Calculated properties

Compound; System; Theory; Average volume per atom [Å³/atom]; observed
Cr3Si-type PtMo3; biaxially strained by +2% in the (001) plane; DFT (r2SCAN); 16; unstrained PtMo3 (Pm-3n): volume 15.50 Å³/atom (diffraction)